DFT results

Q: What does r²SCAN0+SOC give for NaAu3ZrSe2S2 (space group Cmm2) (fixed NaAg3ZrSe2S2 cell)?
A: The computed energy band gap is 1.6 eV.

Q: What does DFT-r2SCAN give for wurtzite GaSb (space group P63mc)?
A: The computed energy band gap is 0.4 eV.
In experiments on GaSb (P63mc), the band gap is 0.84 eV (nanostructure, monochromated valence EELS onset).

Q: What does DFT-r2SCAN give for ordered KBr0.8I0.2 (space group C2/m)?
A: The computed energy band gap is 4.5 eV.

Q: What does DFT-HSE06 give for HgSnSeTe (space group Amm2) (fixed PbSnSeTe cell)?
A: The computed energy band gap is 0.0 eV.

Task: estimate the DFT-r2SCAN result for In2Ga3As2Bi3 (space group Imm2) (+0.75% biaxial strain in the (001) plane).
Answer: computed energy band gap 0.0 eV

Q: What does HSE06+D3 give for C8H12S4 (space group P-1)?
A: The computed energy band gap is 2.8 eV.

Q: What does HISS give for Ca4SbBr5 (space group C2/m) (under uniaxial strain of +1.5% in the [010] direction)?
A: The computed energy band gap is 2.5 eV.

Q: What does HSE03 give for KLiCrO4 (space group I-4)?
A: The computed energy band gap is 4.3 eV.

Q: What does DFT-HSE06 give for Pb4MnSe2Te3 (space group I4mm) (-2.4% biaxial strain in the (001) plane) (remark: not the ground state)?
A: The computed energy band gap is 0.7 eV.

Task: estimate the DD-r²SCANH result for MgCd2Zn3Te6 (space group Pmm2).
Answer: computed energy band gap 2.3 eV

Q: What does DFT-HSE06 give for L21 MnCo2Sn ((111) plane strained biaxially by +1.5%)?
A: The computed energy band gap is 0.0 eV.

Q: What does optPBE-vdW give for PbO (space group Pm-3m)?
A: The computed energy band gap is 0.0 eV.
In experiments on PbO (phase not stated), the band gap is 2.76 eV.